Calculations on Si4C3Ge in R3m with DFT-LDA yield an atomic volume of 12.6 Å3/atom.
Calculations on ordered Mg0.5Zn0.5Se in P-4m2 (+1% biaxial strain in the (100) plane) with LAK yield an atomic volume of 25.5 Å3/atom.
As measured, unstrained Cr2O3 (R-3c) has a volume of 9.64 Å³/atom (298 K, diffraction). Calculations on Cr2O3 in R-3c (-3% biaxial strain in the (0001) plane) with DFT (PBEsol) yield an atomic volume of 9.1 Å3/atom.
With DFT (PBE), we obtain for TaW3O8 in Pmmm (-2.25% biaxial strain in the (100) plane, other dimensions held) a N(E) within ~0.4 eV of EF of 0.391 states/eV per atom, a total energy per atom referenced to zero strain of 27.45 meV atom⁻¹ and a mean in-plane normal stress in the tension-positive convention of -17.54 GPa.
In the lab, Ir (Fm-3m) shows a longitudinal speed of sound of 5285 m/s (polycrystal, 293 K), a transverse speed of sound of 3042 m/s (polycrystal, 293 K) and a Debye temperature of 420 K (calorimetric, fit of specific heat). With MEAM (force field), we obtain for fcc Ir a speed of sound (longitudinal, polycrystalline) of 5.458 km/s, a transverse sound velocity vt of the polycrystalline aggregate of 3.159 km/s and a Debye temperature from elastic wave velocities of 431.5 K.
With DFT (PBEsol), we obtain for ordered Sn0.5Ge2Si0.5N4 in Pm (-0.8% uniaxial strain along [100]) a computed direct gap Eg,dir of 1.907 eV.
With PBEsol+D3(BJ), we obtain for Cd6S3Se2Te in Cm (+1% uniaxial strain along [100], other dimensions held) a computed direct gap Eg,dir of 0.330 eV.
Calculations on Al3In in I4/mmm (-2% biaxial strain in the (001) plane) with PET-OMat-S (machine-learned potential) (remark: without LO-TO splitting) yield a top zone-centre optical mode of 231 1/cm.
With DFT-LDA, we obtain for ZrLiSiAs in P4/nmm (remark: doubtful: it includes the strain energy of another functional's geometry) a ΔHf of -0.89 eV per atom.
With WC, we obtain for 3C-AlN (-1% biaxial strain in the (111) plane) a reciprocal of the direction-averaged inverse hole effective mass of 0.656 m_e.
Calculations on HfZrCN in P2/m (-1% uniaxial strain along [001]) with rev-vdW-DF2 yield a N(E) within ~0.2 eV of EF of 0.251 states/eV per atom, a total energy per atom referenced to zero strain of 1.769 meV atom⁻¹ and a σ_uniaxial (tensile > 0) of -4.392 GPa.
Experimentally, unstrained GaP (phase not stated) has a hole mass of 0.6 m_e (4 K). With r2SCAN meta-GGA, we obtain for wurtzite GaP in P63mc (+1.5% biaxial strain in the (0001) plane) a reciprocal of the direction-averaged inverse hole effective mass of 0.285 m_e, a total energy per atom referenced to zero strain of 5.865 meV atom⁻¹ and a mean in-plane normal stress in the tension-positive convention of 3.010 GPa.
Calculations on a 2D sheet of W2MoS3Se3 with HSE06@PBE (remark: doubtful) yield an IP of 5.51 eV.
Calculations on CdAgPO4 in Cmcm (-1% biaxial strain in the (001) plane) with DFT (PBE) yield a me* of 0.33 m_e.
Calculations on Al3NSb2 in P3m1 (-2.4% biaxial strain in the (0001) plane) with DFT (PBE) yield a mean in-plane normal stress in the tension-positive convention of -1.926 GPa.
Calculations on α-BaSnP2O8 (+1.6% uniaxial strain along [001]) with DFT-LDA (remark: doubtful: it includes the strain energy of another functional's geometry) yield a total energy per atom referenced to zero strain of 2.223 meV atom⁻¹.
With PW91, we obtain for Ni2SO in P4/mmm (remark: doubtful) a ΔHf of -0.27 eV per atom.
In the lab, As2Te3 (C2/m) shows a band gap of 1.0 eV (monoclinic, 0 K). Calculations on As2Te3 in C2/m with PBE+rVV10L yield a computed E_gap of 0.16 eV.
With r2SCAN meta-GGA, we obtain for PtP2 in C2/c a ΔHf of -0.68 eV per atom.
With r2SCAN meta-GGA, we obtain for ZnTiPt2 in Fm-3m an a-axis lattice constant of 6.208 Å, a D_calc of 13.97 g cm⁻³ and a mean nearest-neighbour distance of 2.688 Å.
With MACE-MPA-0 (machine-learned potential), we obtain for Sc5AlN6 in P2/m (-3% uniaxial strain along [001]) a total energy per atom referenced to zero strain of 12.89 meV atom⁻¹ and a σ_uniaxial (tensile > 0) of -12.38 GPa.
With DFT (PBE), we obtain for AlSb in F-43m (-3% uniaxial strain along [111], other dimensions held) a lowest q = 0 optical phonon frequency ν_opt (minus sign if imaginary) of 313.3 1/cm.
Calculations on a 2D sheet of MgPbO2 (+1.5% biaxial strain in its plane) with PBE0@PBE yield a computed E_gap of 4.44 eV.
Calculations on ordered Sn0.5Ge0.5O2 in Cmmm (+2.4% uniaxial strain along [010]) with PBE+D3 yield an atomic volume of 11.4 Å3/atom.
Calculations on Zn2CdGa2GeO8 in Cm (-1% uniaxial strain along [010]) with DFT (PBE) yield an a-axis lattice constant of 17.73 Å, a unit-cell edge length b of 3.167 Å, a c-axis lattice parameter of 5.837 Å, a D_calc of 5.928 g cm⁻³, a mean nearest-neighbour distance of 1.970 Å and a shortest Ga–neighbor distance in the first coordination shell of 1.863 Å.
Calculations on CoNi2Si in Fm-3m with r2SCAN meta-GGA yield a N(E) within ~0.2 eV of EF of 1.287 states/eV per atom, a ⟨vF⟩ of 2.199 10⁵ m/s, a DOS spin polarization near EF of -65.12 % and a largest atomic spin magnetic moment of 1.721 μB.
With r2SCAN meta-GGA, we obtain for Hg5Se4Te in I-4m2 (-2% uniaxial strain along [001]) an a-axis lattice constant of 4.488 Å, a c-axis lattice parameter of 30.51 Å, a D_calc of 7.818 g cm⁻³, a mean nearest-neighbour distance of 2.701 Å, a shortest Te–neighbor distance in the first coordination shell of 2.812 Å and a maximum first-shell Te–neighbour separation r_max of 2.812 Å.
In the lab, HfS1.6Se0.4 (alloy, P-3m1) shows a band gap of 1.73 eV (300 K, optical absorption edge). Calculations on ordered HfS1.6Se0.4 in P-3m1 with r2SCAN+rVV10 yield a computed E_gap of 0.71 eV.
With DFT (PBEsol), we obtain for Co5Pd2 in C2/m an atomic volume of 11.7 Å3/atom.
With DFT (PBE), we obtain for Zr11VO24 in Pmm2 (+1% biaxial strain in the (001) plane) an a-axis lattice constant of 7.335 Å, a unit-cell edge length b of 10.85 Å, a c-axis lattice parameter of 5.251 Å, a D_calc of 5.714 g cm⁻³, a mean nearest-neighbour distance of 2.042 Å and a shortest O–neighbor distance in the first coordination shell of 1.837 Å.
Calculations on thortveitite-type Y2Si2O7 (-0.5% uniaxial strain along [001]) with HSE06 hybrid DFT yield a computed direct gap Eg,dir of 6.515 eV.
With DFT (PBE), we obtain for ordered W0.5Mo0.5O3 in Pmm2 a lowest q = 0 optical phonon frequency ν_opt (minus sign if imaginary) of -312.1 1/cm.